Calculated properties

| Compound | Space group | Case | Functional | Volume [Å³/atom] | measured |
|---|---|---|---|---|---|
| hexagonal TaC (tantalum carbide) | P6<sub>3</sub>/mmc | - | DFT-r2SCAN | 13.1 | TaC (Fm-3m): volume 11.04 Å³/atom (diffraction) |
| rhombohedral Hf<sub>7</sub>O<sub>16</sub>Sr<sub>2</sub> | R-3 | (0001) biaxial strain, ε = -2.25% | MACE-MPA-0 (machine-learned potential) | 12.4 | - |
| cubic Pb<sub>4</sub>S<sub>3</sub>Se | Pm-3m | - | WC | 26.4 | - |
| Pd2Ni2GeSi3 | Pm | +1% biaxial strain in the (001) plane | DFT-PBEsol | 13.7 | - |
| MnZnSe2 | C2/m | - | PET-OMat-S (machine-learned potential) | 19.9 | - |
| orthorhombic TaW<sub>2</sub> | Fmmm | under uniaxial strain of -2% in the [100] direction | EAM (force field) | 16.3 | - |
| monoclinic NbO<sub>10</sub>Sb<sub>2</sub>Ta | Pm | (001) biaxial strain, ε = +2.4% | DFT-PBEsol | 14.1 | - |
| trigonal Ba<sub>3</sub>O<sub>9</sub>Pb<sub>2</sub>Zr | P-3m1 | - | SevenNet-0+D3(BJ) (machine-learned potential) | 15.8 | - |
| Ni8GeSi7 | Cm | - | DFT-PBE | 12.4 | - |
| SnC | P63mc | +1.5% uniaxial strain along [1-100] | PET-OMat-S (machine-learned potential) | 16.6 | - |
| GaAl3PAs3 | Cm | +0.8% uniaxial strain along [010] | DFT-PBE | 23.0 | - |
| MnFe2 | Cmmm | - | DFT-PBE | 11.2 | - |
| monoclinic Ge<sub>3</sub>O<sub>8</sub>Si | Cc | - | rigid-ion Morse (force field) | 9.1 | - |
| BiFe2AlO6 | R3, no. 146 | biaxial ε∥ = -1.6%, (0001) plane | DFT-PBE | 11.1 | - |
| monoclinic CHf<sub>3</sub>N<sub>2</sub> | C2/m | C2/m-ordered, unlike-pair fraction 39% | DFT-r2SCAN | 11.8 | - |
| tetragonal AlAs<sub>3</sub>In<sub>2</sub> | I-4m2 | - | MACE-MPA-0 (machine-learned potential) | 27.4 | - |
| orthorhombic FeH<sub>2</sub>Ti | Cmmm | relaxed from Cmmm | DFT-PBE | 7.5 | FeH2Ti (P2/m): volume 7.78 Å³/atom (diffraction) |
| In2GaAlO6 | Cm | - | DFT-r2SCAN | 11.6 | - |
| cubic La<sub>2</sub>ZnTiO<sub>6</sub> (lanthanum zinc titanate) | Fm-3m | - | DFT-r2SCAN | 12.1 | La2ZnTiO6 (P21/c): volume 12.33 Å³/atom (diffraction) |
| monoclinic Ge<sub>2</sub>Si<sub>2</sub>TaW | C2 | - | DFT-r2SCAN | 15.0 | - |
| monoclinic BaSi<sub>4</sub>Sr | P2/m | (010) biaxial strain, ε = +0.75% | DFT (LDA) | 23.5 | - |
| SrHfZn6Ge3 | P-6 | -0.8% biaxial strain in the (0001) plane | PET-OMat-S (machine-learned potential) | 18.3 | - |
| trigonal CsInMo<sub>2</sub>O<sub>8</sub> | P-3m1 | - | PET-OMat-S (machine-learned potential) | 21.5 | - |
| monoclinic HfMoO<sub>5</sub> | C2 | pressure: 8 GPa | DFT-PBE | 11.7 | - |
| tetragonal Fe<sub>3</sub>Ni<sub>2</sub> | P4/mmm | (100) biaxial strain, ε = +0.75% | DFT-PBE | 11.5 | - |
| tetragonal AsLiPb | P4<sub>2</sub>/mmc | - | DFT-r2SCAN | 28.1 | - |
| HfZr3O8 | C2/m | - | DFT-PBEsol | 12.7 | - |
| tetragonal Ge (germanium) | P4<sub>3</sub>2<sub>1</sub>2 | - | DFT (LDA) | 19.8 | volume 20.45 Å³/atom (diffraction) |
| orthorhombic CSiSnTa | Pmn2<sub>1</sub> | - | DFT-PBEsol | 15.3 | - |
| Sr2TaSnO6 | P4/mmm | - | MACE-MPA-0 (machine-learned potential) | 13.9 | - |
| hexagonal SrGa<sub>2</sub> (strontium digallide) | P6/mmm | under uniaxial strain of -4.5% in the [1-100] direction | rev-vdW-DF2 | 24.8 | - |
| SiGe5N8 | Pm | - | PET-MAD-S 1.6 (machine-learned potential) | 12.0 | - |